Simulation summary

Calculations on β-GaN with DFT (LDA) yield a bulk modulus B_0 of 196 GPa. Experiment gives GaN (P63mc) a bulk modulus of 202.4 GPa (experimental value quoted from Tsuchiya et al.).
Calculations on the hafnium titanium oxide HfTi3O8 (Immm, No. 71) (+3.6% (001) biaxial strain) with GLLB-SC yield a calculated energy gap of 3.70 eV.
With PBE+D3(BJ), we obtain for α-Ga2O3 (R-3c, No. 167) an electron effective mass m* of 0.21 m_e. In experiments on Ga2O3 (alpha (corundum, rhombohedral), R-3c), the electron mass is 0.316 m_e (film, along c, infrared ellipsometry).
Calculations on NiMg intermetallic (Pm-3m, No. 221) with RPBE (remark: doubtful) yield a ⟨v_F⟩ of 4.076 10⁵ m/s.
Calculations on As2S3 (C2/m, No. 12) with PBE+D3(BJ) yield an electron effective mass m* of 0.32 m_e.
With DFT (r2SCAN), we obtain for the yttrium germanide YGe3 (Cmcm, No. 63) (-1% (001) biaxial strain) a d_max from Ge to its first coordination shell of 2.995 Å and a (001) out-of-plane strain of 0.633 %.
Calculations on the tantalum niobium sulfide Ta3NbS10 (P4mm, No. 99) with DFT-PBE yield an electronic DOS in a window of about ±0.4 eV centered on the Fermi energy of 0.443 states/eV per atom.
With DFT-PBEsol, we obtain for the indium gallium aluminum oxide In2GaAlO6 (P-6m2, No. 187) ([0001] axis strained uniaxially by +0.8%) a calculated smallest direct gap of 2.077 eV.
With DFT (r2SCAN), we obtain for cubic perovskite CaRbF3 (remark: without LO-TO splitting) a highest-frequency Γ mode without LO–TO splitting of 417 cm⁻¹.
With PBE+D3(BJ), we obtain for Hf3Zr2S10 (C2/m) (remark: doubtful) an electron effective mass m* of 0.58 m_e.
Calculations on Sn3S4Se2 (P3m1, No. 156) with MACE-MPA-0+D3(BJ) (machine-learned potential) yield a V/N of 23.5 Å^3/atom.
Calculations on a sheet of Bi2Te3 (+1.5% biaxial strain in its plane) with DFT (r2SCAN) (remark: without LO-TO splitting) yield a highest-frequency Γ mode without LO–TO splitting of 142 cm⁻¹.